Zr₃InB (Pm3̄m), C on the B site, 12.5% C
functional: DFT-r2SCAN
density of states within about 0.4 eV of the Fermi level: 0.519 states/eV per atom

V₂Pt₃ (I4/mmm), neutral Pt-on-vanadium antisite, 25-atom cell, Pt-rich
functional: DFT-r2SCAN
formation energy: -0.4 eV

Sc₃ZnGa₃Ge₂ (101̄0) surface (P6̄2m), 5.9 Å film
functional: DFT (LDA)
calculated band gap: 0.0 eV

Ta₅As₂P₃ (P6̄m2), B on the P site (site 2 of 2), 1 in 9
functional: DFT-PBEsol
substitution energy: 2.5 eV

NiCu5 (C2/m), (100) surface, 7.5 Å film
functional: DFT-PBEsol
density of states within about 0.2 eV of the Fermi level: 0.486 states/eV per atom

Ca₂Mg₃Y (P4/mmm)
functional: HISS
calculated band gap: 0.0 eV

CuPtSb (F4̄3m)
functional: DFT-HSE06
remark: doubtful: it includes the strain energy of another functional's geometry
formation energy: -0.3 eV/atom

Ga₅AlAs₅Sb (Pm), Zn on the Al site, 1 in 4
functional: DFT-HSE06
substitution energy: 1.0 eV

SrTe (101̄0) surface (P6₃/mmc), 4.0 Å film
functional: DFT-PBEsol
electron affinity: 2.9 eV
measured: SrTe (Fm-3m): electron affinity = 2.4 eV (temperature dependence of conductivity and thermionic emission)

Rh₂AgZn₃ (P4/mmm)
functional: DFT-PBEsol
elastic constant C33: 222.1 GPa
elastic constant C44: 88.27 GPa
Poisson's ratio (Hill average): 0.324
longitudinal speed of sound in a polycrystal: 4.901 km/s
transverse speed of sound in a polycrystal: 2.499 km/s
elastic Debye temperature: 347.9 K

YIr3Al2 (P6/mmm)
functional: DFT-PBEsol
density of states within about 0.4 eV of the Fermi level: 0.613 states/eV per atom
shear modulus (Hill average): 99.66 GPa
Young's modulus (Hill average): 254.6 GPa
elastic constant C11: 329.0 GPa
elastic constant C12: 105.2 GPa
elastic constant C13: 129.4 GPa

Sr₃Ga₄ (010) surface (Immm), 7.1 Å film
functional: DFT-r2SCAN
surface energy: 0.9 J/m2

L12 TiPd₃, Na on the Ti site, 11.1% Na
functional: TPSS
remark: doubtful: the average over energy may be far from the value at the Fermi level itself, and can even change the other way
density of states within about 0.4 eV of the Fermi level: 0.418 states/eV per atom

Zr5Ge3O (P63/mcm), neutral O vacancy, 36-atom cell
functional: DFT-r2SCAN
density of states within about 0.4 eV of the Fermi level: 0.426 states/eV per atom

Ta2NbWCo8 (P3m1)
functional: DFT-HSE06
density of states within about 0.4 eV of the Fermi level: 0.513 states/eV per atom
spin polarisation near the Fermi level: -7.38 %
largest spin moment on one atom: 2.177 μB

CoNi₂Zn (112̄0) surface (R3̄m), 6.3 Å film
functional: DFT-HSE06
remark: doubtful: the run may have ended in a false, metastable or unconverged electronic or spin state
density of states within about 0.2 eV of the Fermi level: 0.265 states/eV per atom
spin polarisation near the Fermi level: 9.55 %
largest spin moment on one atom: 2.358 μB

Sc₆Au₅Ag (010) surface (Cmmm), 14.3 Å film
functional: DFT-HSE06
work function: 3.7 eV

PtPd₉Au₂ (P4/mmm), neutral vacant Pd site (site 3 of 4), 24-atom cell
functional: DFT-PBEsol
density of states within about 0.4 eV of the Fermi level: 1.476 states/eV per atom

WMoSSe₃ (Pmm2), P on the S site, 1 in 8
functional: SevenNet-l3i5+D3(BJ) (machine-learned potential)
substitution energy: 0.9 eV

BaScCuTe3 (P21/m), (010) surface, 8.5 Å film
functional: HISS+SOC
electron affinity: 3.0 eV

YRh4Ga6 (P-6m2), Cu substituting for Rh (9-fold site), 1 in 12
functional: DFT-HSE06
substitution energy: 1.5 eV

Ta₆Mo (001) surface (I4/mmm), 11.5 Å film
functional: DFT-PBEsol
surface energy: 2.9 J/m2

Ni₂SnSb (Pbcm)
functional: DFT-PBEsol
density of states within about 0.4 eV of the Fermi level: 0.491 states/eV per atom
shear modulus (Hill average): 60.50 GPa
Young's modulus (Hill average): 157.4 GPa
Poisson's ratio (Hill average): 0.301
longitudinal speed of sound in a polycrystal: 4.893 km/s
transverse speed of sound in a polycrystal: 2.610 km/s

TaNb₂O₆ (100) surface (P4₂/mnm), 9.8 Å film
functional: DFT-r2SCAN
electron affinity: 4.6 eV